{"compound": "Hf2TiTe6", "space_group": "P-3m1", "method": "rVV10", "minimum optical phonon frequency ω_min at the Γ point (imaginary modes negative) [1/cm]": 18.86}
{"compound": "Zn2InGa3O8", "space_group": "R-3m", "method": "HSE06", "computed energy gap [eV]": 3.81}
{"compound": "HfPd2Cu", "space_group": "I4/mmm", "method": "PET-OMat-S (machine-learned potential)", "minimum optical phonon frequency ω_min at the Γ point (imaginary modes negative) [1/cm]": 126.2}
{"compound": "ScTe", "space_group": "P63/mmc", "system": "at 3 GPa", "method": "GGA-PBEsol", "remark": "without LO-TO splitting", "ω_max(Γ) [1/cm]": 249}
{"compound": "Na2SnZrTe4", "space_group": "P2/m", "method": "GGA-PBEsol", "polycrystalline shear modulus in the Voigt-Reuss-Hill approximation [GPa]": 18.91, "polycrystalline Young's modulus (Hill) [GPa]": 47.31, "VRH Poisson's ratio": 0.251, "polycrystalline longitudinal elastic wave velocity vl [km/s]": 3.257, "aggregate shear-wave velocity VS [km/s]": 1.878, "θD from the mean sound velocity [K]": 200.6}
{"compound": "LaY3", "space_group": "P-6m2", "method": "SevenNet-l3i5 (machine-learned potential)", "remark": "without LO-TO splitting", "ω_max(Γ) [1/cm]": 103}
{"compound": "BeZnCd4S6", "space_group": "Cm", "method": "evGW@r2SCAN", "computed energy gap [eV]": 3.22}
{"compound": "TaNbRu", "space_group": "Fmmm", "method": "HSE06", "electronic density of states near the Fermi level (within about 0.2 eV) [states/eV per atom]": 0.677}
{"compound": "Rh2PdZn3", "space_group": "P4/mmm", "system": "+1% biaxial strain in the (100) plane, other dimensions held", "method": "PET-OMat-S (machine-learned potential)", "minimum optical phonon frequency ω_min at the Γ point (imaginary modes negative) [1/cm]": 93.68}
{"compound": "In2BiSbS2", "space_group": "Cm", "system": "-1% uniaxial strain along [010]", "method": "r2SCAN+D3(BJ)", "cell length a [Å]": 12.28, "unit cell dimension b [Å]": 3.997, "c-axis length [Å]": 7.898, "mass density [g/cm^3]": 5.811, "mean nearest-neighbour (NN) spacing [Å]": 2.640, "min. In–1NN distance [Å]": 2.553}
{"compound": "SnPb5SiC", "space_group": "I-4", "method": "PET-OMat-S (machine-learned potential)", "E_f [eV/atom]": 0.65}
{"compound": "Al3Ga2Sb2As3", "space_group": "Cm", "system": "biaxially strained by +1% in the (001) plane", "method": "GGA-PBEsol", "remark": "without LO-TO splitting", "ω_max(Γ) [1/cm]": 344}
{"compound": "Ir5Al4Ge", "space_group": "P4/mmm", "system": "+1% uniaxial deformation along [110]", "method": "r²SCAN", "computed energy gap [eV]": 0.00}
{"compound": "Ca4BiSeSI", "space_group": "I-4m2", "method": "HISS+SOC", "compression modulus [GPa]": 40}
{"compound": "2H-TaS2", "system": "+1.5% uniaxial deformation along [1-100]", "method": "HSE06+D3(BJ)", "cell volume per atom [Å3/atom]": 18.1, "experiment": "unstrained TaS2 (P63/mmc): volume 19.18 Å³/atom (diffraction)"}
{"compound": "Al3P2As", "space_group": "P3m1", "system": "+1.5% uniaxial strain along [1-100]", "method": "r²SCAN", "cell volume per atom [Å3/atom]": 21.4}
{"compound": "SrFe2S4", "space_group": "I4/m", "method": "TASK", "magnetic moment [μB/atom]": 0.00}
{"compound": "MgGa2S2Te2", "space_group": "C2", "method": "GGA-PBEsol", "compression modulus [GPa]": 35}
{"compound": "TaRuNiAl", "space_group": "F-43m", "method": "HSE06", "minimum optical phonon frequency ω_min at the Γ point (imaginary modes negative) [1/cm]": 143.3}
{"compound": "MgYCu2Si2", "space_group": "P-3m1", "method": "SCAN", "E_f [eV/atom]": -0.50}
{"compound": "Al4SbP3", "space_group": "Amm2", "method": "PET-OMat-S+D3(BJ) (machine-learned potential)", "cell volume per atom [Å3/atom]": 22.2}
{"compound": "In2Al2PAs3", "space_group": "R3m", "method": "HSE06", "computed smallest direct gap [eV]": 1.495}
{"compound": "Ca2PtSn", "space_group": "P4/mmm", "method": "r²SCAN", "E_f [eV/atom]": -0.82}
{"compound": "TaNi5Al4", "space_group": "P4/mmm", "method": "AM05", "E_f [eV/atom]": -0.59}
{"compound": "Pd3PtAg2S6", "space_group": "P-3m1", "method": "TPSSh", "cell volume per atom [Å3/atom]": 18.5}
{"compound": "β-SrCN2", "system": "strained +3.6% in shear between [11-20] and [0001]", "method": "BEEF-vdW", "computed smallest direct gap [eV]": 4.154}
{"compound": "YPb2SbO6", "space_group": "C2/m", "system": "strained +3% in shear between [001] and [010]", "method": "LDA", "energy difference ΔE with respect to the unstrained lattice [meV per atom]": 2.395, "shear stress [GPa]": 1.833}
{"compound": "LiNbOsGe", "space_group": "F-43m", "method": "SCAN", "average electron effective mass [mₑ]": 0.33}
{"compound": "BaZnCO3F2", "space_group": "P63/m", "method": "r2SCAN+D4", "minimum optical phonon frequency ω_min at the Γ point (imaginary modes negative) [1/cm]": 71.19, "orientationally averaged electronic relative permittivity εr,∞": 2.798, "mean long-wavelength refractive index": 1.673, "double refraction (ne − no)": -0.105}
{"compound": "PdAu2", "space_group": "C2/m", "method": "HSE06", "electronic density of states near the Fermi level (within about 0.2 eV) [states/eV per atom]": 0.245}
{"compound": "RbKPdBr4", "space_group": "Pmmm", "method": "LDA", "computed energy gap [eV]": 1.06}
{"compound": "Au5In", "space_group": "P-62m", "method": "r²SCAN", "minimum optical phonon frequency ω_min at the Γ point (imaginary modes negative) [1/cm]": 43.01}